Calculated properties

formula & space group & system & method & calculated E_g (direct) [eV] & experiment \\
\hline
BeZnS2 & P3m1 & - & PBE0@PBE & 5.235 & - \\
1T-S2Sn & - & under biaxial strain of -0.5% in the (0001) plane & r²SCAN+D3(BJ) & 2.275 & unstrained S2Sn (CdI2 type, P-3m1): smallest direct gap 2.88 eV (single crystal, forbidden direct transitions, optical absorption) \\
4H-Ge & P6_3/mmc & - & r²SCAN+D3(BJ) & 0.248 & - \\
delafossite AgInO2 & - & - & LDA & 1.013 & smallest direct gap 3.0 eV (3-layer polytype, powder, diffuse reflectance) \\
wurtzite ILi & - & +3% shear, axes [11-20] and [0001] & HSE06@PBE & 5.270 & ILi (P63mc): optical gap 6.12 eV (film, exciton spectrum) \\
cubic Na2S & - & under biaxial strain of +3% in the (110) plane & PBE0@PBE & 3.959 & - \\
chalcopyrite-type LiN2P & - & at 10 GPa & PBEsol & 4.311 & - \\
Bi2CaMg2 & P-3m1 & - & HSE06@PBE & 1.169 & - \\
InAlN2 & R-3m & - & r²SCAN+rVV10 & 2.921 & Al0.5In0.5N (alloy, wurtzite, P63mc): optical gap 2.56 eV (film, sputtered on sapphire, degenerate n-type 10^20-10^21 cm-3, Burstein-Moss shifted) \\
cubic AlAs & - & +1.6% [001] uniaxial strain & PBE+D3 & 1.813 & unstrained AlAs (zincblende, F-43m): smallest direct gap 2.95 eV (300 K) \\
AlGaN3Sc & P3m1 & in the ScInAlN3 lattice & GW (G0W0@PBEsol) & 3.200 & - \\
half-Heusler TiNiSn & F-43m & at 5 GPa & PBEsol & 1.224 & - \\
C2SiTi & R3m & - & PBE0 & 2.924 & - \\
zincblende InP & F-43m & under biaxial strain of +1.5% in the (001) plane & GW (G0W0@LDA) & 1.062 & unstrained InP (cubic (-43m), F-43m): band gap 1.35 eV \\
BN & F-43m & at 4 GPa & RPBE & 8.862 & BN (hexagonal (layered), P63/mmc): smallest direct gap 6.42 eV (film, 300 K, photocurrent excitation spectroscopy) \\
rocksalt ClK & Fm-3m & - & GW (G0W0@PBE) & 8.165 & band gap 8.5 eV (NaCl type) \\